{"formula": "KBeP", "sg": "P213, No. 198", "xc": "HSE06 hybrid DFT", "calculated energy gap [eV]": 2.08}
{"formula": "Ta2HgAs", "sg": "P4/nmm, No. 129", "xc": "r2SCAN+rVV10", "calculated energy gap [eV]": 0.00}
{"formula": "SmZnGa", "sg": "P63/mmc, No. 194", "xc": "r2SCAN meta-GGA", "crystallographic density Dx [g/cc]": 7.48, "energy relative to competing phases [meV atom⁻¹]": 23, "DOS at the Fermi level [per eV per atom]": 0.38}
{"formula": "CsCr3O8", "sg": "C2/m, No. 12", "xc": "r2SCAN meta-GGA", "crystallographic density Dx [g/cc]": 3.48, "energy relative to competing phases [meV atom⁻¹]": -41, "cohesive energy [eV atom⁻¹]": 4.90}
{"formula": "Eu3Au2", "sg": "R-3, No. 148", "xc": "r2SCAN meta-GGA", "largest atomic magnetic moment [μB]": 6.92, "spontaneous magnetization [T]": 1.74, "absolute value of the spin polarization at EF [%]": 63, "ferromagnetic stabilization energy relative to the lowest competing magnetic order [meV per magnetic atom]": 12}
{"formula": "La2Co3", "sg": "Cmce, No. 64", "xc": "DFT (PBE)", "largest atomic magnetic moment [μB]": 1.09, "spontaneous magnetization [T]": 0.00, "absolute value of the spin polarization at EF [%]": 0.0, "ferromagnetic stabilization energy relative to the lowest competing magnetic order [meV per magnetic atom]": -12, "expt.": "ordered moment = 0.35 μB (powder, for Co, neutron diffraction)"}
{"formula": "LiRuO3", "sg": "P6322, No. 182", "xc": "r2SCAN meta-GGA", "degree of spin polarisation of a current flowing in the best direction [%]": 0.0, "maximal altermagnetic spin-splitting energy [eV]": 0.41, "average altermagnetic (AM) splitting of opposite-spin bands [eV]": 0.052, "altermagnetic (AM) stabilisation energy ΔE = min(E_non-AM) − min(EAM) [meV per magnetic atom]": 62.1}
{"formula": "Ni2Al2Si", "sg": "P2/m", "xc": "r2SCAN meta-GGA", "enthalpy of formation [eV atom⁻¹]": -0.59}
{"formula": "Li3Pd4In4", "sg": "Pm, No. 6", "xc": "PBEsol, fully quasi-harmonic", "full-QHA αV/3 at room temperature (PBEsol) [ppm/°C]": 17.2}
{"formula": "Ba2CrMoF6", "sg": "I4/mmm, No. 139", "xc": "DFT (PBE)", "crystallographic density Dx [g/cc]": 4.67, "cohesive energy [eV atom⁻¹]": 4.27, "DOS at the Fermi level [per eV per atom]": 0.37}
{"formula": "Mg2Mn2AsBr5", "sg": "R-3m, No. 166", "xc": "r2SCAN+U+rVV10", "crystallographic density Dx [g/cc]": 4.16, "energy relative to competing phases [meV atom⁻¹]": -46}
{"formula": "CsCu3Se2", "sg": "C2/m, No. 12", "xc": "r2SCAN+rVV10", "crystallographic density Dx [g/cc]": 6.31, "energy relative to competing phases [meV atom⁻¹]": 30, "cohesive energy [eV atom⁻¹]": 3.62}
{"formula": "SrPdB2O5", "sg": "C2, No. 5", "xc": "r2SCAN meta-GGA", "enthalpy of formation [eV atom⁻¹]": -2.28}
{"formula": "AlVO4", "sg": "C2/m, No. 12", "xc": "r2SCAN meta-GGA", "volume per atom [Å3/atom]": 15.7}
{"formula": "RbTlS2", "sg": "I4/mcm", "xc": "r2SCAN+rVV10", "volume per atom [Å3/atom]": 27.5}
{"formula": "spinel ZnAl2S4", "case": "gap: HSE06", "xc": "the Bethe-Salpeter equation (on r2SCAN's bands)", "BSE-calculated electron–hole binding energy of the lowest-lying spin-singlet exciton [eV]": 0.152}